PbSrCrSnO6 (F-43m); DFT-PBEsol; spin polarisation in the vicinity of the Fermi level 100 %; largest on-site spin moment 1.912 μ_B
Y3CoZn2 (P4/mmm); MS-B86bl; spin polarisation in the vicinity of the Fermi level -9.90 %; largest on-site spin moment 1.459 μ_B
TiW2CrN4 (P-6m2); DFT-r2SCAN (remark: doubtful); spin polarisation in the vicinity of the Fermi level 54.96 %; largest on-site spin moment 2.064 μ_B
MnCr6Al6 (Immm), on the lattice of MnCr6Ga6; WC (remark: doubtful); spin polarisation in the vicinity of the Fermi level 9.41 %
MoS2 (Pa-3), at 2 GPa; r²SCAN+rVV10 (remark: doubtful); spin polarisation in the vicinity of the Fermi level -8.64 %
U2Rh2Sn (P4/mbm); DFT (LDA); spin polarisation in the vicinity of the Fermi level 62.24 %; largest on-site spin moment 0.943 μ_B [lab value: ordered moment 0.5 μB (single crystal, for U, single-crystal neutron diffraction)]
V5Ru4Co (P4/mmm), -2.25% biaxial strain in the (001) plane, other dimensions held; DFT-PBEsol; spin polarisation in the vicinity of the Fermi level -2.70 %; largest on-site spin moment 0.870 μ_B; energy relative to the unstrained structure 25.91 meV atom⁻¹; mean in-plane stress σ∥ (positive = tensile) -14.89 GPa
BaLaFeTaO6 (I-4), -2.4% uniaxial strain along [100], other dimensions held; DFT-r2SCAN; spin polarisation in the vicinity of the Fermi level -100 %